DFT results

KSeO4 in P-1, no. 2, +1.5% uniaxial strain along [100] | DFT (r2SCAN) | V/N 17.1 Å3/atom
Sn2MoS2Se4 in P3m1, no. 156, at 1.5 GPa | rev-vdW-DF2 | V/N 22.2 Å3/atom
K2CP2 in I4/mmm, no. 139 | DFT (r2SCAN) | V/N 37.9 Å3/atom
C26H18N4Ni in Cmc21, no. 36, at 4.5 GPa | rVV10 (remark: doubtful: the cell isn't fully relaxed) | V/N 7.8 Å3/atom; vs measured: C26H18N4Ni (Cmc21) at ambient pressure: volume 9.38 Å³/atom (150 K, diffraction)
PdCo2Os4Mn in I4/mmm, no. 139 | DFT (PBEsol) | V/N 12.9 Å3/atom
Zn3Pd2Y in P6/mmm, no. 191 | PET-OMAD-S (machine-learned potential) | V/N 16.5 Å3/atom
Ag6SrAs2 in P4/mmm, no. 123 | DFT (PBEsol) | V/N 19.3 Å3/atom
ZrTe in P-6m2, no. 187 | optB88-vdW | V/N 24.4 Å3/atom; vs measured: volume 23.68 Å³/atom (diffraction)
Ti4Rh4Bi3As in P-43m | revTPSS | V/N 19.0 Å3/atom
GaScHf4N2 in P-6m2, no. 187, -1% uniaxial strain along [1-100] | DFT (PBEsol) | V/N 16.0 Å3/atom
Sb2Si3S9 in P63/m, no. 176, -1% biaxial strain in the (0001) plane | PET-MAD-S 1.6+D3(BJ) (machine-learned potential) | V/N 25.5 Å3/atom
C7H16F3NO3S in P-1 | rVV10 | V/N 9.4 Å3/atom; vs measured: volume 10.01 Å³/atom (173 K, diffraction)